Calculated properties

With GGA-PBE, we obtain for Cs2AgGaF6 [#225] a lattice constant a of 8.971 Å, a density of 5.127 g/cm³, a mean distance to the nearest neighbour of 2.255 Å and a shortest distance between two atoms of 1.950 Å.
With PBE+D3(BJ), we obtain for WMoS2Se2 [#8] a lattice constant a of 12.59 Å, a lattice constant b of 3.215 Å, a lattice constant c of 5.571 Å, a density of 7.484 g/cm³, a mean distance to the nearest neighbour of 2.444 Å and a β of the conventional cell of 99.13 °.
Calculations on L10 NiFe [P4/mmm] with GGA-PBEsol yield a lattice constant a of 2.467 Å, a lattice constant c of 3.534 Å, a density of 8.841 g/cm³, a mean distance to the nearest neighbour of 2.467 Å and a shortest distance between two atoms of 2.467 Å. Experimentally, it has a = 2.533, c = 3.582 Å (tetrataenite, tetraauricupride type, primitive tetragonal cell, Z=1). Experimentally, NiFe (tetrataenite, P4/mmm) has a density of 8.275 g/cm³ (calculated from cell).
Calculations on A15 V3Sn [Pm-3n] with GGA-PBE yield a lattice constant a of 4.960 Å, a density of 7.390 g/cm³, a mean distance to the nearest neighbour of 2.553 Å and a mean distance from V to its 14 nearest neighbours of 2.882 Å. In the lab, it shows a = 4.94 Å (powder).
With r²SCAN, we obtain for Cr3Ge2 [#187] a lattice constant a of 4.050 Å and a lattice constant c of 4.815 Å.
Calculations on CaCu2O3 [#59] with GGA-PBE yield a lattice constant a of 4.143 Å, a lattice constant b of 10.13 Å and a lattice constant c of 3.674 Å. Measurements on it find a = 9.949 Å (orthorhombic buckled two-leg ladder, 10 K, Pmmn setting, neutron powder diffraction, on the paper's own axes).
With GGA-PBEsol, we obtain for face-centered cubic Mg a lattice constant a of 4.489 Å.
With PBE+D3(BJ), we obtain for WMoSe2Te2 [#44] a lattice constant a of 3.389 Å, a lattice constant b of 26.75 Å and a lattice constant c of 5.843 Å.